crystal  space group  system  theory  remark  result  measured
Fe3In  P63/mmc  -  MS-PBEl  -  magnetization M 1.9 μB per atom  -
Mg3La2O6  R3m  -  DFT (PBEsol)  -  softest optical mode frequency at q = 0 (negative if unstable) 48.83 cm-1  -
Ba2TlSbO6  R-3  -  PET-OMAD-S (machine-learned potential)  without LO-TO splitting  maximum zone-center phonon frequency (no LO-TO splitting) 664 cm-1  -
Pb4SO3  P-43m  -  DFT (PBEsol)  -  atomic volume 24 Å³ per atom  -
Pb4Mg2Se5Te  P-3m1  (11-20) biaxial strain, ε∥ = +2.4%, ε⊥ = 0  PET-OMAD-S (machine-learned potential)  -  strain energy Es 10.56 meV atom⁻¹; direction-averaged in-plane stress σip (positive for tension) 2.498 GPa  -
Sc2RuFeO6  P4/mmm  -  DFT (PBEsol)  doubtful  atomic volume 11 Å³ per atom  -
La5Ag4Sn  P4/mmm  -  HSE06 hybrid DFT  -  density of electronic states g(E) within roughly 0.2 eV on either side of the Fermi level 0.753 states/eV per atom  -
NpSe2  P4/nmm  -  r2SCAN+SOC  -  density of electronic states g(E) within roughly 0.2 eV on either side of the Fermi level 0.545 states/eV per atom; maximum local spin moment 3.692 Bohr magnetons; maximum absolute local orbital moment 1.432 Bohr magnetons  -
Mn14CrCo  P4/mmm  at 16 GPa  DFT (PBEsol)  -  atomic volume 10 Å³ per atom  -
Al4BAs5  I-4m2  -  DFT (PBEsol)  -  enthalpy of formation -0.2 eV per atom  -
Co2Al  P63/mmc  on the lattice of Pd2Al  PBEsol+SOC  -  magnetization M 0.9 μB per atom  -
IrSeF  P3m1  -  HSE06+D3  -  theoretical min. direct gap 3.039 eV; G_Hill 28.64 GPa; Young's modulus E in the Hill approximation 71.57 GPa; single-crystal elastic constant C11 180.9 GPa; single-crystal elastic constant C12 56.36 GPa; single-crystal elastic constant C13 19.73 GPa  -
Ag2TiN2  P-3m1  -  PET-MAD-S 1.6 (machine-learned potential)  -  atomic volume 12 Å³ per atom  -
Fe2Pd7  P-62m  -  PET-OMat-S (machine-learned potential)  -  single-crystal elastic constant C44 34.75 GPa; polycrystalline Poisson's ratio ν (Hill average) 0.344; polycrystalline P-wave velocity 4.499 km s⁻¹; shear sound speed (polycrystalline) 2.194 km s⁻¹; Debye temperature ΘD from the average sound velocity 298.8 K  -
hexagonal close-packed Pt  -  -  EAM (force field)  -  bulk modulus 274 GPa  Pt (phase not stated): bulk modulus = 277 GPa (300 K, isothermal, from equation-of-state fit)
Ba2CaN2  I4/mmm  -  WC  doubtful: it includes the strain energy of another functional's geometry  enthalpy of formation -0.3 eV per atom  -
Ti2Se3  R-3m  uniaxial strain ε = +2% along [11-20]  HSE06 hybrid DFT  -  theoretical energy gap 0.0 eV  -
CeYAu4In2  P4/mmm  -  MACE-MPA-0 (machine-learned potential)  -  atomic volume 22 Å³ per atom  -
C5H5Cl3Ti  P21/m  under 0.5 GPa  DFT-LDA  doubtful  CBM effective mass 3.86 mₑ  -
Fe5RuPd4  Cmmm  biaxially strained by -3% in the (100) plane  DFT (PBEsol)  -  density of electronic states g(E) within roughly 0.2 eV on either side of the Fermi level 0.957 states/eV per atom; spin polarization near the Fermi level -15.26 %; maximum local spin moment 2.837 Bohr magnetons; direction-averaged in-plane stress σip (positive for tension) -9.425 GPa  -
HfTiZr4Si4  P4/m  biaxially strained by +2% in the (001) plane  WC  -  theoretical energy gap 0.0 eV  -
AuMnS2  C2/c  -  MACE-MPA-0 (machine-learned potential)  without LO-TO splitting  maximum zone-center phonon frequency (no LO-TO splitting) 342 cm-1  -
Hg4ZnTe5  R-3m  -  r2SCAN meta-GGA  -  enthalpy of formation -0.1 eV per atom  -
Ca2VO4  I4/mmm  using the Sr2VO4 cell parameters  MVS  -  density of electronic states g(E) within roughly 0.2 eV on either side of the Fermi level 0.271 states/eV per atom; spin polarization near the Fermi level 96.67 %; maximum local spin moment 0.997 Bohr magnetons  -
Ta12AlSi5C6  P-62m  -  r2SCAN meta-GGA  -  density of electronic states g(E) within roughly 0.4 eV on either side of the Fermi level 0.327 states/eV per atom  -
MgLaAgSn2  I-4m2  -  PET-MAD-S 1.6 (machine-learned potential)  -  softest optical mode frequency at q = 0 (negative if unstable) 31.99 cm-1  -
YGaCO  R-3m  using the YAlCO cell parameters  SCAN+rVV10  doubtful: the cell isn't fully relaxed  theoretical energy gap 1.2 eV  -
WMoIr2Ru4  Amm2  -  DFT (PBEsol)  -  density of electronic states g(E) within roughly 0.2 eV on either side of the Fermi level 0.680 states/eV per atom  -
trirutile-type MgBi2O6  -  uniaxial strain ε = -1.5% along [110]  HSE06 hybrid DFT  -  theoretical energy gap 1.1 eV  unstrained MgBi2O6 (P42/mnm): optical gap = 1.61 eV (diffuse reflectance)
zircon-type ScVO4  I41/amd  biaxially strained by +3% in the (110) plane  HSE06 hybrid DFT  -  cell length a 6.777 Å; c-axis lattice parameter 6.293 Å; ρ_calc 3.682 g/cm^3; mean distance to the closest neighbouring atom 1.776 Å; min. O–1NN distance 1.703 Å; first-shell O bond distance (max.) 1.703 Å  unstrained ScVO4 (I41/amd): a = 6.788, c = 6.139 Å (296 K, diffraction), density = 3600 kg/m³
Y2InGaAl3Sb7  Cm  -  r2SCAN meta-GGA  -  ρ_calc 4.983 g/cm^3; mean distance to the closest neighbouring atom 2.721 Å; cell length a 20.85 Å; b 4.470 Å; c-axis lattice parameter 9.903 Å; β angle of the conventional unit cell 110.7 deg  -
Sr2RuS4  I4/mmm  at 1 GPa  SCAN+rVV10  -  atomic volume 22 Å³ per atom  -